Calculated properties

Formula & Symmetry & Case & experimental value & Method & Remark & Result \\
\hline
TaNaN$_2$ & No. 166 & - & - & HSE06@PBE & - & theoretical band-gap energy 2.34 eV \\
3C-Ag & - & (1 1 1) face, 12.0-Å-thick slab & Ag (Fm-3m): mean surface energy = 1.14 J/m² & PET-OMat-S (machine-learned potential) & - & specific surface energy 0.69 J/m2 \\
ordered Zr$_{0.5}$Ti$_{0.5}$Si & No. 11 & (0 1 0) face, 5.5-Å-thick slab & - & PBEsol & - & average DOS within approximately ±0.2 eV of the Fermi level 0.547 states/eV per atom \\
alpha-WP$_2$ & - & (1 0 0) face, 3.7-Å-thick slab & - & PBEsol & - & average DOS within approximately ±0.2 eV of the Fermi level 0.575 states/eV per atom \\
NiCoAs$_2$ & No. 164 & (11$\bar{2}$0) face, 5.4-Å-thick slab & - & vdW-DF-C09 & doubtful: it includes the strain energy of another functional's geometry & specific surface energy 1.65 J/m2 \\
NiCoSi$_4$ & No. 166 & (11$\bar{2}$0) face, 7.5-Å-thick slab & - & SevenNet-0 (machine-learned potential) & - & specific surface energy 1.00 J/m2 \\
ordered W$_{0.25}$Mo$_{0.75}$Se$_{0.5}$Te$_{1.5}$ & - & free-standing 2D crystal & - & r²SCAN & doubtful & workfunction 5.08 eV \\
InScO3 & C2/m & - & - & PBE & - & volume 13.2 Å3/atom \\
MoCrMg$_2$O$_8$ & No. 38 & - & - & PBEsol & - & avg. distance from Mo to its 4 NNs 1.768 angstrom \\
Si3Ge & P-4m2 & Ga substituting for Si (next to 4 Si), 1 in 24 & - & GFN1-xTB (tight binding) & - & theoretical HOMO-LUMO energy gap ΔE$_{HL}$ 0.000 eV \\
rhombohedral CrCl3 & R-3 & - & ordered moment = 2.86 μB (for Cr, at 5.5 K, by neutron diffraction, on a single crystal) & r²SCAN & - & maximum site-projected spin moment 2.958 Bohr magnetons \\
B2 FeTi & - & (1 1 0) face, 12.4-Å-thick slab & - & r²SCAN & - & mean NN distance 2.492 angstrom; slab thickness between the outermost nuclei 10.45 angstrom; minimum nearest-neighbour distance 2.395 angstrom \\
NbWSSe3 & P3m1 & - & - & vdW-DF-C09 & doubtful & average DOS within approximately ±0.4 eV of the Fermi level 0.396 states/eV per atom \\
ordered W$_{0.75}$Mo$_{0.25}$Si$_2$ & No. 65 & Fe$_{\mathrm{W}}$ (site 1 of 2), 1 of 9 replaced & - & r²SCAN & doubtful & energy of substitution 1.31 eV \\
SnRbCsCl$_6$ & No. 216 & - & - & PBEsol & - & compression modulus 12 GPa \\
WMo2VSO7 & Cm & - & - & rVV10 & doubtful: it includes the strain energy of another functional's geometry & ΔE$_f$ -1.90 eV/atom \\